Calculated properties

1. rhombohedral Mo2S3Se (R3m, rhombohedral), -3% biaxial strain in the (0001) plane: GFN1-xTB (tight binding) (remark: doubtful: it relaxed to a cell whose proportions differ from the given one's by over 8%) calculated minimum direct band gap 1.310 eV
2. vanadium trichloride, nanosheet, +3% biaxial strain in its plane: DFT (PBEsol) mean nearest-neighbour (NN) spacing 2.360 Å, thickness excluding van der Waals radii 2.685 Å, shortest bond length from Cl to its first coordination sphere 2.360 Å, maximum first-shell bond length around chlorine 2.360 Å
3. InGaAl2O6 (R3): SevenNet-0 (machine-learned potential) mean atomic volume 10.1 Å3/atom
4. Au (Im-3m): DFT (PBE) (remark: doubtful) elastic modulus C11 132.7 GPa, elastic modulus C12 142.1 GPa
5. rhombohedral lithium metaniobate (R3c, rhombohedral): WC (remark: doubtful: it includes the strain energy of another functional's geometry) enthalpy of formation -2.62 eV/atom [experiment: formation enthalpy = -1338 kJ/mol]
6. orthorhombic CoNiGeSi (Pmm2, orthorhombic), -3% biaxial strain in the (100) plane, other dimensions held: rev-vdW-DF2 (remark: doubtful: it relaxed to a cell whose proportions differ from the given one's by over 8%) D(E) averaged from about 0.2 eV below to about 0.2 eV above EF 0.552 states/eV per atom, average Fermi velocity 3.102 10⁵ m/s, ΔE vs. the undeformed cell 27.95 meV atom⁻¹, average in-plane stress (tensile positive) -13.14 GPa
7. SnBiSbTe4, nanosheet: LAK E_vac − E_VBM 5.13 eV
8. hexagonal CrTi6C4Si (P-6m2, hexagonal): PET-OMat-S (machine-learned potential) lowest zone-center optical phonon frequency (negative if imaginary) 71.26 cm-1
9. orthorhombic In2GaAlAs4 (Pmm2, orthorhombic), -1.6% biaxial strain in the (100) plane: PBE+D4 mean atomic volume 24.9 Å3/atom
10. trigonal CaCuAlSb2 (P3m1, trigonal), +0.75% biaxial strain in the (0001) plane: DFT (PBEsol) D(E) averaged from about 0.2 eV below to about 0.2 eV above EF 0.105 states/eV per atom, ΔE vs. the undeformed cell 0.977 meV atom⁻¹, average in-plane stress (tensile positive) 0.939 GPa
11. orthorhombic silicon(IV) oxide (Fddd, orthorhombic), +2.4% uniaxial strain along [001]: HSE06@PBE calculated minimum direct band gap 7.478 eV [experiment: unstrained SiO2 (P42/mnm): optical gap = 8.75 eV (single crystal, 290 K, optical absorption threshold)]
12. rhombohedral Sc2InGaO6 (R3, rhombohedral): DFT (PBEsol) lowest zone-center optical phonon frequency (negative if imaginary) 150.5 cm-1
13. rhombohedral In2Ga5P7 (R3m, rhombohedral), +3% uniaxial strain along [1-100]: PET-OMAD-S+D3(BJ) (machine-learned potential) ΔE vs. the undeformed cell 6.242 meV atom⁻¹, uniaxial tensile stress (negative in compression) 3.163 GPa
14. Cd3BiSb (Cmme): DFT (PBE) D(E) averaged from about 0.4 eV below to about 0.4 eV above EF 0.410 states/eV per atom
15. orthorhombic Cs2PdBr3Cl (Amm2, orthorhombic): DFT (LDA) (remark: doubtful: it includes the strain energy of another functional's geometry) enthalpy of formation -1.48 eV/atom
16. FeSe (Cmme), +1.5% uniaxial strain along [010]: DFT (LDA) total magnetic moment per atom 0.00 μ_B/atom